BIBO (BiB3O6) by r2SCAN => calculated band gap 4.42 eV; vs experiment: band gap = 4.55 eV (single crystal)
CaBe2N2 (I4/mcm, tetragonal) by r²SCAN+rVV10 => magnetic moment 0.00 μB per atom
AgCuSe2 (C2/m, monoclinic) by r2SCAN => formation energy -0.15 eV per atom
wurtzite CdTe (P63mc), (10-10) surface by r²SCAN+rVV10 => surface energy 0.33 J/m²
1T-CrTe2 (P-3m1, trigonal) by r²SCAN+rVV10 => depth of a free layer's highest filled level below the vacuum's 5.54 eV, step in the vacuum level across a free layer 0.00 eV, calculated excess of a free layer's band gap over the crystal's 0.00 eV, net moment of a free layer 21.4 μB per nm², exfoliation energy 27.5 meV/Å²
Ca3PbSe4 (R-3m), (01-18) surface by r²SCAN+rVV10 (remark: about 0.6 eV more on a face of like energy) => semilocal ionisation energy 4.51 eV, semilocal electron affinity 2.23 eV
Sr16Cr7VSb8O48 (I4/m, tetragonal) by r²SCAN+U => magnetic moment 0.01 μB per atom
Ba6Ru3O14 (P3, trigonal) by r2SCAN => shear modulus 17 GPa, Young's modulus 45 GPa
YBiTe3 (R3m) by G0W0 with spin-orbit coupling => calculated band gap 0.38 eV
Tb2AuSb4 (P-4m2, tetragonal) by r²SCAN+rVV10 => bulk modulus 76 GPa
KLaSiO4 (Pnma, orthorhombic) by DD-r²SCANH with spin-orbit coupling => calculated band gap 8.11 eV
Ga7AlSe20 (Cm, monoclinic) by rev-vdW-DF2 => volume 24.9 Å³ per atom
Hf5CSb3 (P6_3/mcm, hexagonal), (10-10)-oriented surface by r2SCAN => surface energy 1.09 J/m²
Sc3Ni7Si4 (C2/m, monoclinic) by r2SCAN => volume 13.2 Å³ per atom
Nb2MnFe3 (P63/mmc), (10-10) surface, slab: large by r2SCAN => adsorption energy of H by r2SCAN -1.083 eV
SbAsTeSe2 (R3m, rhombohedral) by HSE06 => calculated least direct gap 0.53 eV